First-principles data

Calculations on orthorhombic Sc2HfN (space group Immm, #71) (+2.4% biaxial strain in the (001) plane) with PET-OMat-S (machine-learned potential) (remark: without LO-TO splitting) yield a highest Γ-point phonon frequency of 475 1/cm.
With GGA-PBEsol, we obtain for tetragonal RhPdZnAl (space group P4mm, #99) (remark: without LO-TO splitting) a highest Γ-point phonon frequency of 332 1/cm.
Calculations on trigonal CsAgPbF6 (space group P312, #149) with r²SCAN (remark: without LO-TO splitting) yield a highest Γ-point phonon frequency of 490 1/cm.
Calculations on Cs2TiF4Cl2 (space group C2/m) (at 2 GPa) with HSE (remark: without LO-TO splitting) yield a highest Γ-point phonon frequency of 596 1/cm.
With r²SCAN, we obtain for monoclinic Ca2SiSe5 (space group Cm, #8) (remark: without LO-TO splitting) a highest Γ-point phonon frequency of 478 1/cm.
Calculations on rhombohedral SrAl2HfO6 (space group R3, #146) with r²SCAN (remark: without LO-TO splitting) yield a highest Γ-point phonon frequency of 752 1/cm.
With r²SCAN, we obtain for BaPdO3 (space group P63mc) (+2.4% uniaxial strain along [11-20], other dimensions held) (remark: without LO-TO splitting) a highest Γ-point phonon frequency of 601 1/cm.
In experiments on unstrained KNbO3 (R3m), the highest zone-centre phonon is 600 cm⁻¹ (A1(TO) frequency). Calculations on rhombohedral KNbO3 (space group R3m) (-1.5% uniaxial strain along [1-100]) with GGA-PBEsol (remark: without LO-TO splitting) yield a highest Γ-point phonon frequency of 580 1/cm.
With HSE, we obtain for tetragonal Tl2BiOF5 (space group I4mm, #107) (on the lattice of Cs2BiOF5) (remark: without LO-TO splitting) a highest Γ-point phonon frequency of 690 1/cm.
With r²SCAN+D4, we obtain for tetragonal Rb2Ca2SbBi (space group P4mm, #99) (+3% uniaxial strain along [100], other dimensions held) (remark: without LO-TO splitting) a highest Γ-point phonon frequency of 193 1/cm.
With r²SCAN, we obtain for orthorhombic ordered SrNiSi2.5Ge0.5 (space group Amm2, #38) (at 2 GPa) (remark: without LO-TO splitting) a highest Γ-point phonon frequency of 358 1/cm.
Calculations on rhombohedral ScPt2Ga4 (space group R-3m, #166) with SevenNet-0 (machine-learned potential) (remark: without LO-TO splitting) yield a highest Γ-point phonon frequency of 205 1/cm.
With PET-MAD-S 1.6 (machine-learned potential), we obtain for In5P2Sb3 (space group R3m) (remark: without LO-TO splitting) a highest Γ-point phonon frequency of 311 1/cm.
Calculations on trigonal palladium ditelluride (space group P-3m1, #164) with SevenNet-l3i5 (machine-learned potential) (remark: without LO-TO splitting) yield a highest Γ-point phonon frequency of 157 1/cm.
Measurements on Mg2Si (Fm-3m) find a highest zone-centre phonon of 266.9 cm⁻¹ (300 K, infrared-active TO mode). Calculations on cubic magnesium silicide (space group Fm-3m, #225) with r²SCAN (remark: without LO-TO splitting) yield a highest Γ-point phonon frequency of 286 1/cm.
With GGA-PBEsol, we obtain for rhombohedral Pb3Zn2S2Se3 (space group R3m, #160) (on the lattice of Pb3Sn2S2Se3) (remark: without LO-TO splitting) a highest Γ-point phonon frequency of 218 1/cm.